{"compound": "Ca3GeO", "space_group": "No. 74", "method": "DFT-PBEsol", "lattice constant a [Å]": 6.606, "lattice constant b [Å]": 9.351, "unit cell dimension c [Å]": 6.637, "crystallographic density D_x [g/cm3]": 3.384, "mean nearest-neighbour distance [Å]": 2.489, "average distance from Ge to its 12 nearest neighbors [Å]": 3.314, "experiment": "a = 6.69, b = 9.45, c = 6.69 Å (powder X-ray diffraction, on the paper's own axes)"}
{"compound": "Cu2Sb", "system": "slab cut parallel to the (100) plane, approx. thickness 8 Å, Mn instead of the outermost Cu", "method": "DFT (LDA)", "workfunction [eV]": 4.55}
{"compound": "Nb2W2S3Se4Te", "space_group": "No. 8", "method": "rev-vdW-DF2", "formation enthalpy [eV/atom]": -0.78}
{"compound": "Fe3Co2(001) surface", "space_group": "No. 139", "system": "21.1 Å thick layer", "method": "MEAM (force field)", "specific surface energy [J/m^2]": 2.54}